α-GeTe (11-20) (R3m), 6.3 Å slab
functional: r2SCAN
VBM depth below vacuum: 5.11 eV

GeCrTe3, nanosheet
functional: HSE06
VBM depth below vacuum: 5.33 eV

orthorhombic GeSe, nanosheet, 4 ML
functional: optB88-vdW
computed band-gap energy: 0.87 eV
expt.: GeSe (Pnma): band gap = 1.26 eV (nanostructure, 4 layers, diffuse reflectance)

monoclinic Al2GaN3 (Cm), neutral Ga vacancy (V_Ga) (site 2 of 2), 36-atom supercell
functional: mBJ
total magnetic moment per cell: 3 μB
highest spin moment of any atom: 0.516 μB